How well do first-principles methods describe A15 Cr3Ir?

Debye temperature. Calculations give 429 K with RPBE, 431 K with rev-vdW-DF2, 395 K with BLYP, 466 K with SCAN, 406 K with LAK, 433 K with PBE, 389 K with vdW-DF2, 445 K with r²SCAN+rVV10, 446 K with PBE+D3, 454 K with revPBE+D3, 436 K with r2SCAN, 456 K with PBEsol, 456 K with LDA and 463 K with AM05. Experiment gives 449 K (A15).

Volume. Calculations give 13.93 Å³/atom with LAK, 14.35 Å³/atom with PBE0, 12.44 Å³/atom with rev-vdW-DF2, 12.04 Å³/atom with AM05, 12.73 Å³/atom with PBE, 13.72 Å³/atom with HSEsol, 12.26 Å³/atom with r2SCAN, 14.72 Å³/atom with B3LYP, 12.94 Å³/atom with rVV10, 11.83 Å³/atom with LDA, 12.07 Å³/atom with HSE06, 12.1 Å³/atom with PBEsol, 12.43 Å³/atom with optB86b-vdW and 12.39 Å³/atom with vdW-DF3-opt2. Measurements give 12.71 Å³/atom (diffraction) and 12.85 Å³/atom (diffraction).

Lattice constant a. Calculations give 4.61 Å with vdW-DF-cx, 4.788 Å with HSEsol, 4.78 Å with vdW-DF2, 4.628 Å with vdW-DF3-opt2, 4.867 Å with HSE06, 4.666 Å with SCAN, 4.605 Å with r2SCAN, 4.592 Å with PBEsol, 4.812 Å with LAK, 4.584 Å with AM05, 4.697 Å with BEEF-vdW, 4.557 Å with LDA, 4.86 Å with PBE0 and 4.67 Å with PBE. Experiment gives 4.668 Å (A15), 4.685 Å (experimental value quoted from ICSD 102780), 4.681 Å (298 K, powder X-ray diffractometry) and 4.678 Å (A15).

Band gap. Calculations give 0.00 eV with WC, 0.00 eV with revTPSS, 0.00 eV with HSE06, 0.00 eV with MS2, 0.00 eV with PBEsol, 0.00 eV with r²SCAN-L, 0.00 eV with PBE, 0.00 eV with vdW-DF3-opt2, 0.00 eV with rMS-RPBEl, 0.00 eV with AM05, 0.00 eV with PBEsol+DMFT, 0.00 eV with r²SCAN+rVV10, 0.00 eV with r2SCAN and 0.00 eV with LDA. Measurements give 0 eV (a metal, no gap).